r2SCAN+rVV10 run on SrSO4 (space group Pmn21) finished: volume per atom = 14 Å³ per atom [measured: SrSO4 (Pnma): volume 12.83 Å³/atom (diffraction)]
r2SCAN run on Ba2IrSi5 (space group Amm2) finished: volume per atom = 22 Å³ per atom
PBE run on Nb2ReRu (space group Fm-3m) finished: magnetization M = 0.0 μ_B/atom
PBE run on bcc vanadium finished: D_calc = 6.29 g/cm³, E_compound − E_competing phases = 0 meV/atom, E_coh per atom = 5.38 eV/atom, DOS at the Fermi level = 1.80 per eV per atom [measured: density 5.96 g/cm³ (cubic), cohesive energy 5.3 eV per atom (0 K)]
PBE+U run on LaCu3Fe4O12 (space group Im-3) finished: maximum on-site magnetic moment = 3.80 μB, μ_0M = 0.00 T, lowest energy among non-FM spin configurations, referenced to FM = -185 meV per magnetic atom [measured: ordered moment 4.03 μB (for Fe, 50 K, neutron powder diffraction)]
r2SCAN run on Ru2Os5B4 (space group R-3m) finished: magnetization M = 0.0 μ_B/atom
r2SCAN+rVV10 run on Be3HCl5 (space group C2/m) finished: heat of formation = -1.4 eV/atom
r2SCAN+rVV10 run on CsKNb2Se6 (space group Cm) finished: D_calc = 4.79 g/cm³, E_compound − E_competing phases = 20 meV/atom, E_coh per atom = 4.27 eV/atom
r2SCAN run on Sr2MgIrO6 (space group I4/m) finished: D_calc = 6.60 g/cm³, E_compound − E_competing phases = -74 meV/atom, E_coh per atom = 5.27 eV/atom
PBE run on Rh2NiSn (space group Fm-3m) finished: heat of formation = -0.2 eV/atom
r2SCAN+rVV10 run on CdAu2O2 (space group I41/amd) finished: heat of formation = -0.3 eV/atom
PBE run on BiI3 (space group Pnma) finished: heat of formation = -0.5 eV/atom [measured: BiI3 (R-3): formation enthalpy -150 kJ/mol (at 298 K)]
r2SCAN+U run on Al2UO6 (space group P-31m) finished: heat of formation = -3.3 eV/atom
r2SCAN run on europium hydride chloride (space group P4/nmm) finished: D_calc = 5.61 g/cm³, E_compound − E_competing phases = -43 meV/atom, E_coh per atom = 3.71 eV/atom
HSE06 run on Li2CdSiSe2S2 (space group Pmn21) finished: calculated smallest direct gap = 3.51 eV
r2SCAN run on Pd2InGa (space group Fm-3m) finished: D_calc = 10.24 g/cm³, E_compound − E_competing phases = 93 meV/atom, E_coh per atom = 3.88 eV/atom, DOS at the Fermi level = 0.39 per eV per atom
r2SCAN run on Ba2LaRuO6 (space group P1) finished: calculated smallest direct gap = 1.41 eV
r2SCAN+U run on MgVMoO4 (space group Imma) finished: D_calc = 4.90 g/cm³, E_compound − E_competing phases = 4 meV/atom
r2SCAN+rVV10 run on Ba4CaTl2Sb (space group I4/mcm) finished: volume per atom = 40 Å³ per atom
r2SCAN+rVV10 run on Na2PtI6 (space group R3) finished: D_calc = 5.29 g/cm³, E_compound − E_competing phases = 19 meV/atom, E_coh per atom = 2.63 eV/atom
r2SCAN run on TaCoGa8 (space group Pm-3m) finished: D_calc = 7.12 g/cm³, E_compound − E_competing phases = 42 meV/atom, E_coh per atom = 3.66 eV/atom, DOS at the Fermi level = 0.21 per eV per atom
r2SCAN run on La7Ni2B4C7 (space group I4/mmm) finished: volume per atom = 16 Å³ per atom
r2SCAN+rVV10 run on PbLa3Te3 (space group C2) finished: magnetization M = 0.0 μ_B/atom
r2SCAN run on BaCoSe2 (space group P4/nmm) finished: calculated bandgap = 0.0 eV
HSEsol run on CsNaP3 (space group Fmmm) finished: calculated bandgap = 1.2 eV
r2SCAN run on PrMg3Bi4 (space group P-3m1) finished: volume per atom = 31 Å³ per atom
r2SCAN+U+rVV10 run on FePdOCl3 (space group Cm) finished: D_calc = 3.86 g/cm³
DD-r2SCANH with spin-orbit coupling run on Rb2MgHgF6 (space group Fm-3m) finished: calculated bandgap = 8.1 eV
r2SCAN+rVV10 run on CrBrCl (space group Pmn21) finished: energy of antiparallel relative to parallel spins with identical cell and atomic positions = -4.8 meV per magnetic atom, change in the magnetic energy difference (antiparallel minus parallel) per 1% volume increase = 0.59 meV per magnetic atom, volume change on going from antiparallel to parallel spin order = 0.55 %, moment magnitude with parallel spin alignment relative to that with antiparallel alignment = 1.01, absolute value of the change in E(↑↓) − E(↑↑) for a volume expansion of 1% = 0.59 meV per magnetic atom, absolute volumetric strain at which the two magnetic states would have equal energy = 2.8 %
r2SCAN run on Ba2Mn3As2Te2 (space group P-4m2) finished: maximum on-site magnetic moment = 4.39 μB, μ_0M = 0.23 T, lowest energy among non-FM spin configurations, referenced to FM = -289.6 meV per magnetic atom
r2SCAN+U run on PbMnSi2O6 (space group C2/c) finished: calculated bandgap = 3.5 eV
PBE run on ScMg2Ir2Ga3 (space group P-6m2) finished: magnetization M = 0.0 μ_B/atom